Computed values

According to r²SCAN+rVV10, Ti3S2Se4 [P-3m1] (remark: without LO-TO splitting) has a highest optical phonon frequency at Γ of 372 cm^-1.
According to HSE06+D3(BJ), vanadium dioxide (VO2) [P6_3/mmc] has a net magnetization of 0.3 μB/atom.
According to LDA, chalcopyrite ZnSiAs2 [I-42d] has a mean atomic volume of 21 Å3/atom.
At the r²SCAN level, Ga4SrO7 [C2/c] (ε = +1.6% along [001], all other strain components zero) shows a ΔE vs. the undeformed cell of 2.057 meV per atom and a uniaxial stress (+ tensile, − compressive) of 2.888 GPa.
At the rSCAN level, Al2GaP3 [P3m1] (ε = +3% along [0001], all other strain components zero) shows a ΔE vs. the undeformed cell of 9.915 meV per atom and a uniaxial stress (+ tensile, − compressive) of 5.180 GPa.
At the PBEsol level, InAlP2 [P3m1] (-0.75% uniaxial strain along [0001]) shows a ΔE vs. the undeformed cell of 0.546 meV per atom and a uniaxial stress (+ tensile, − compressive) of -1.012 GPa.
According to HSE06, AlNbO4 [F-43m] has a calculated electronic band gap of 6.6 eV.
At the r²SCAN level, GaCo2Ru [Fm-3m] (in the unit cell of FeCo2Ga) shows a frequency of the lowest Γ-point optical mode (negative values denote imaginary frequencies) of 218.8 cm^-1.
At the MACE-MPA-0 (machine-learned potential) level, ordered Ga0.5Al0.5P0.5Sb0.5 [I2_12_12_1] shows a formation enthalpy of -0.3 eV/atom.
At the LDA level, Pb5Si3 [P-43m] shows a N(E) within ~0.2 eV of E_F of 0.171 states/eV per atom.
According to r²SCAN, ordered Cd0.5Zn0.5SiAs2 [I-4] ((100) biaxial strain, ε = -1%) has a frequency of the lowest Γ-point optical mode (negative values denote imaginary frequencies) of 62.35 cm^-1.
According to PBEsol, AlGaMgSeSTe2 [P1] ((010) biaxial strain, ε = +1.5%) (remark: without LO-TO splitting) has a highest optical phonon frequency at Γ of 391 cm^-1.
In the lab, Ca2PI (R-3m) shows a volume of 29.75 Å³/atom (diffraction). At the PET-OMAD-S (machine-learned potential) level, Ca2PI [R-3m] shows a mean atomic volume of 29 Å3/atom.
According to HSE06, CuBaBSe3 [C2/m] (under 6 GPa) has a calculated minimum vertical band gap of 1.377 eV.
According to HISS, WN [P63mc] has a N(E) within ~0.2 eV of E_F of 0.579 states/eV per atom and a ⟨v_F⟩ of 3.916 10⁵ m/s.
At the HSE06 level, silver(II) oxide (AgO) [I4_1/a] shows a calculated minimum vertical band gap of 1.108 eV.